{"formula": "CoIrNb", "sg": "#194", "case": "[11-20] axis strained uniaxially by +2.4%", "xc": "LDA (VWN)", "calculated band gap [eV]": 0.00}
{"formula": "PbSn₂Si", "sg": "#187", "xc": "DFT-HSE06", "remark": "without LO-TO splitting", "highest optical phonon frequency at Γ [cm^-1]": 411}
{"formula": "GaPtSc", "sg": "#187", "xc": "DFT-HSE06", "V/N [Å3/atom]": 17.4}
{"formula": "Si₅Ge₃Sn₂", "sg": "#160", "case": "at 2 gigapascals", "xc": "DFT-r2SCAN", "unit-cell parameter a [Å]": 4.018, "c-axis lattice parameter [Å]": 49.39, "density ρ [g cm⁻³]": 4.297, "average nearest-neighbor distance [Å]": 2.414, "minimum first-shell distance around Ge [Å]": 2.381, "maximum first-shell bond length around germanium [Å]": 2.622}
{"formula": "germanium(IV) oxide", "sg": "#33", "xc": "DFT-HSE06", "calculated direct band gap [eV]": 5.736, "experiment": "GeO2 (rutile, P42/mnm): optical gap = 5.35 eV (direct-allowed transition)"}
{"formula": "Zn₂KBO₃Br₂", "sg": "#155", "xc": "DFT-PBEsol", "c33 [GPa]": 28.58, "c44 [GPa]": 6.62, "νH": 0.320, "vL (polycrystal) [km s⁻¹]": 3.969, "transverse sound velocity vt of the polycrystalline aggregate [km s⁻¹]": 2.041, "θD from elastic constants [K]": 242.5}
{"formula": "PdNiLaAs₂", "sg": "#22", "xc": "DFT-PBEsol", "average DOS within approximately ±0.4 eV of the Fermi level [states/eV per atom]": 0.457, "ω_max(Γ) of the simulation cell [cm^-1]": 237.0, "ΔH_mix relative to LaNi₂As₂ (I4/mmm) and LaPd₂As₂ (I4/mmm) [meV per atom]": 40.93}
{"formula": "IrRbAgKH₆", "sg": "#216", "xc": "DFT-HSE06", "lowest zone-centre optic mode frequency (negative when imaginary) [cm^-1]": -398.6}
{"formula": "MgLaAg2Ga2", "sg": "P-3m1", "xc": "DFT-PBEsol", "remark": "without LO-TO splitting", "highest optical phonon frequency at Γ [cm^-1]": 226}
{"formula": "BiNi₅Te₂", "sg": "#139", "xc": "DFT (LDA)", "average DOS within approximately ±0.2 eV of the Fermi level [states/eV per atom]": 0.742}
{"formula": "SnBa₃O", "sg": "#74", "xc": "optPBE-vdW", "V/N [Å3/atom]": 33.0, "experiment": "SnBa3O (Pm-3m): volume = 32.34 Å³/atom (diffraction)"}
{"formula": "silicon(IV) sulfide", "sg": "#20", "xc": "r2SCAN+D4", "V/N [Å3/atom]": 23.5, "experiment": "SiS2 (I-42d): volume = 21.34 Å³/atom (diffraction)"}